Simulation summary

With DFT-PBE, we obtain for monoclinic AlBSb2 [C2/m, no. 12] an electronic density of states near the Fermi level (within about 0.2 eV) of 0.118 states/eV per atom.

Calculations on rhombohedral LuLiRb2Cl6 [R-3m, no. 166] with PBE+D3(BJ)+SOC (remark: doubtful: it includes the strain energy of another functional's geometry) yield a ΔH_f of -2.2 eV per atom.

With DFT-r2SCAN, we obtain for Cu2SnO4 [I-42m] a ΔH_f of -0.9 eV per atom.

With DFT-PBE, we obtain for Co2PCl [P-4m2] a cell length a of 2.947 Å, a unit cell dimension c of 6.854 Å, a crystal density of 5.142 g/cc and a mean NN distance of 2.217 Å.

With DFT-PBEsol, we obtain for GaAlN2 [P3m1] (-2.25% uniaxial strain along [11-20]) a calculated minimum direct energy gap of 2.902 eV.

With r2SCAN+rVV10, we obtain for orthorhombic ReMo3S8 [Pmm2, no. 25] a cell volume per atom of 18 Å³ per atom.

With DFT-PBE, we obtain for rhombohedral AlInPAs [R3m, no. 160] a cell volume per atom of 25 Å³ per atom.

Calculations on trigonal Bi3AlIn2 [P3m1, no. 156] with DFT-r2SCAN yield a calculated energy gap of 0.0 eV.

Calculations on orthorhombic Rb2Se5 [P212121, no. 19] with PET-OMat-S (machine-learned potential) yield a ΔH_f of -0.6 eV per atom.

Calculations on tetragonal Zn4RbAs3 [P4/mmm, no. 123] with DFT-r2SCAN yield a cell volume per atom of 22 Å³ per atom. Experiment gives Zn4RbAs3 (P4/mmm) a volume of 22.52 Å³/atom (200 K, diffraction).

Calculations on tetragonal zirconium germanate [P-4m2, no. 115] with MACE-MPA-0 (machine-learned potential) yield a lowest zone-center optical phonon frequency (negative if imaginary) of -68.96 cm-1.

With DFT-PBE, we obtain for Ga3NPAs [P3m1] (+2.4% biaxial strain in the (11-20) plane) a calculated energy gap of 0.0 eV.

With DFT-r2SCAN, we obtain for orthorhombic CoNd2O4 [Fmmm, no. 69] (remark: not the ground state) a calculated energy gap of 0.2 eV.

With RPBE+D3, we obtain for hexagonal AlGaIn2S6 [P-6m2, no. 187] an electron band mass of 0.09 mₑ.

Calculations on tetragonal AlBN2 [P-4m2, no. 115] with DFT-PBE (remark: doubtful) yield an orientationally averaged effective hole mass (harmonic average) of 0.704 mₑ.

Calculations on Sr2TaSnO6 [P4/mmm] with MACE-MPA-0 (machine-learned potential) (remark: without LO-TO splitting) yield a highest phonon wavenumber at q = 0 (without LO–TO splitting) of 581 cm-1.

With DFT-PBEsol, we obtain for orthorhombic NiFeB [Ima2, no. 46] a net magnetic moment μ of 0.7 μB per atom.

With MACE-MPA-0 (machine-learned potential), we obtain for monoclinic NbTaAl2O8 [P2, no. 3] a lowest zone-center optical phonon frequency (negative if imaginary) of 124.9 cm-1.

With PW91, we obtain for a 2D slab of GeBi2Te4 (uniaxially strained in-plane by +1.6%, normal to a shortest lattice vector) an electron band mass of 0.12 mₑ.

With DFT-PBEsol, we obtain for rhombohedral ordered Ge0.25Si0.75O2 [R3m, no. 160] a cell volume per atom of 18 Å³ per atom.

With DFT-PBEsol, we obtain for monoclinic Al3Ga5As2Sb6 [Pm, no. 6] (+2.4% strain along the [010] axis, no transverse cell relaxation) a mean NN distance of 2.585 Å, a minimum first-shell coordination distance d_min of As of 2.491 Å and a first-shell As bond distance (max.) of 2.570 Å.

With DFT-PBEsol, we obtain for CoCuAl4O8 [F-43m] (remark: doubtful) an electronic density of states near the Fermi level (within about 0.4 eV) of 0.340 states/eV per atom and a spin polarization ratio near the Fermi energy of -88.72 %.

Calculations on NiAgCu2 [I-4m2] (-2.4% uniaxial strain along [110]) with DFT-r2SCAN yield an average transverse strain of 0.832 %.

Calculations on rutile magnesium fluoride [P42/mnm, no. 136] (input structure in space group 58, Pnnm) with DFT-PBE yield a calculated energy gap of 6.8 eV. In experiments on it, the optical gap is 11.8 eV (single crystal, approximate one-photon absorption edge).

Calculations on rhombohedral BiSb3Se6 [R3m, no. 160] with SevenNet-l3i5 (machine-learned potential) (remark: doubtful: it includes the strain energy of another functional's geometry) yield a ΔH_f of -0.3 eV per atom.

With PBE0@PBE, we obtain for paraelectric LN (+1.5% biaxial strain in (11-20), no Poisson relaxation) a calculated energy gap of 5.0 eV. In the lab, unstrained LiNbO3 (R3c) shows an optical gap of 3.8 eV (single crystal, onset of fundamental absorption, approximate).

With PET-OMat-S (machine-learned potential), we obtain for tetragonal MoTaN2 [P4/mmm, no. 123] a second-order elastic constant C44 of 40.87 GPa and a ν_H of 0.382.

Calculations on monoclinic MgCdSn3Se5 [Cm, no. 8] with PET-MAD-S 1.6 (machine-learned potential) yield a ΔH_f of -0.6 eV per atom.

Calculations on cubic Ni2Co4Mo6C [Fd-3m, no. 227] with DFT-PBE yield a net magnetic moment μ of 0.0 μB per atom.

With DFT-r2SCAN, we obtain for Pd3Cu3Sn2 [R-3m] a cell volume per atom of 15 Å³ per atom.

With HSE06@PBE, we obtain for trigonal lithium strontium aluminum fluoride [P312, no. 149] (with the lattice vectors of LiCaAlF6) a calculated energy gap of 10.2 eV. Experiment gives unstrained LiSrAlF6 (P-31c) an optical gap of 10.4 eV (optical absorption edge).

With PET-MAD-S 1.6 (machine-learned potential), we obtain for hexagonal gallium(III) phosphide a bulk modulus B of 80 GPa. Measurements on GaP (F-43m) find a bulk modulus of 88.7 GPa.